## barium arsenate chloride (Ba₅(AsO₄)₃Cl) (space group P6₃/m)
r2SCAN results
remark: without LO-TO splitting
maximum zone-center phonon frequency (no LO-TO splitting): 851 cm-1

## ZnGaAlS₄ (space group I4̄)
r2SCAN results
remark: without LO-TO splitting
maximum zone-center phonon frequency (no LO-TO splitting): 447 cm-1

## ErAgW2O8 (space group C2/m)
r2SCAN results
remark: without LO-TO splitting
maximum zone-center phonon frequency (no LO-TO splitting): 940 cm-1

## tripotassium hexafluoroaluminate (K₃AlF₆) (space group Fm3̄m)
r2SCAN results
remark: has imaginary modes; without LO-TO splitting
maximum zone-center phonon frequency (no LO-TO splitting): 597 cm-1

## L12 NbRu₃
r2SCAN results
remark: without LO-TO splitting
maximum zone-center phonon frequency (no LO-TO splitting): 201 cm-1

## BaSr11Al4O16F4 (space group P422)
r2SCAN results
remark: without LO-TO splitting
maximum zone-center phonon frequency (no LO-TO splitting): 817 cm-1

## CaCuF₄ (space group I4/mcm)
PBEsol+U results
remark: without LO-TO splitting
maximum zone-center phonon frequency (no LO-TO splitting): 498 cm-1

## rhombohedral barium carbodiimide
r2SCAN results
remark: has imaginary modes; without LO-TO splitting
maximum zone-center phonon frequency (no LO-TO splitting): 2036 cm-1
expt.: BaCN2 (tetragonal, I4/mcm): highest zone-centre phonon 1960 cm⁻¹ (powder, FT-IR)

## La2CuS4 (space group P21/c)
r2SCAN results
remark: without LO-TO splitting
maximum zone-center phonon frequency (no LO-TO splitting): 463 cm-1

## FeZrCl₆ (space group C2/c)
r2SCAN+U+rVV10 results
remark: has imaginary modes; without LO-TO splitting
maximum zone-center phonon frequency (no LO-TO splitting): 358 cm-1

## SrFe2As2 (space group I4/mmm)
r2SCAN results
remark: without LO-TO splitting
maximum zone-center phonon frequency (no LO-TO splitting): 270 cm-1
expt.: highest zone-centre phonon 264 cm⁻¹ (tetragonal ThCr2Si2 type, 300 K, polarized Raman scattering)

## K₂NaMnO₄ (space group Fddd)
r2SCAN+U results
remark: without LO-TO splitting
maximum zone-center phonon frequency (no LO-TO splitting): 837 cm-1